Measurements on unstrained HfO2 (P21/c) find a volume of 11.53 Å³/atom (diffraction). With PET-OMat-S (machine-learned potential), we obtain for cotunnite HfO2 (space group Pnma) (-3% uniaxial strain along [010]) a V/N of 9.9 Å³ per atom. Calculations on CsC$_2$O$_2$ (space group No. 12) (-2.4% axial strain in the [010] direction) with DFT-PBEsol yield a V/N of 18.6 Å³ per atom. In the lab, CoSe (P63/mmc) shows a volume of 15.12 Å³/atom (diffraction). With optB88-vdW, we obtain for cobalt monoselenide (space group No. 194) a V/N of 14.8 Å³ per atom. Calculations on Ta$_4$Nb$_4$NiPd$_3$ (space group No. 107) (pressurized to 6 GPa) with DFT-PBEsol yield a V/N of 15.8 Å³ per atom.